First-principles data

Q: What does HSE06@PBE give for SnHfS2Se2 in P3m1?
A: The calculated band gap Eg is 1.34 eV.

Task: estimate the GGA-PBE result for Mo8CoSi2Sb4 in I-42m.
Answer: volume 16.6 Å3/atom

Q: What does vdW-DF-cx give for HgSb3 in I4/mmm (with the lattice vectors of HgBi3) (remark: doubtful)?
A: The density of states N(E) averaged over approximately EF ± 0.2 eV is 0.549 states/eV per atom.

When Sn (I41/amd) is measured, the Poisson's ratio is 0.36, the Vickers hardness is 0.0696 GPa (polycrystal, load 0.49 N, Vickers microhardness) and the transverse speed of sound is 1.67 km/s (293 K, isotropic solid). When Sn (white, I41/amd) is measured, the longitudinal speed of sound is 3.3 km/s (298 K).
Q: What does GGA-PBEsol give for Sn in P63/mmc?
A: The elastic tensor component C33 is 82.73 GPa, the elastic tensor component C44 is 19.12 GPa, the isotropic Poisson ratio (VRH) is 0.276, the empirical Vickers hardness estimate is 3.359 GPa, the longitudinal sound speed in the polycrystalline material is 3.567 km s⁻¹ and the polycrystalline transverse sound velocity is 1.983 km s⁻¹.

Task: estimate the GGA-PBEsol result for HfWO5 in Pmn21.
Answer: calculated lowest direct bandgap 0.931 eV

Q: What does GGA-PBEsol give for Cs3TaNb2O9 in Cm (with the lattice vectors of Rb3TaNb2O9)?
A: The conduction-band effective mass is 0.70 m₀.

Q: What does PBE+D3(BJ) give for AlOCl in Pmmn?
A: The shear modulus (VRH average) is 34.40 GPa, the E_Hill is 83.58 GPa and the isotropic Poisson ratio (VRH) is 0.215.

Task: estimate the LDA result for AsGaAl2N4 in Pm.
Answer: E_f -0.81 eV/atom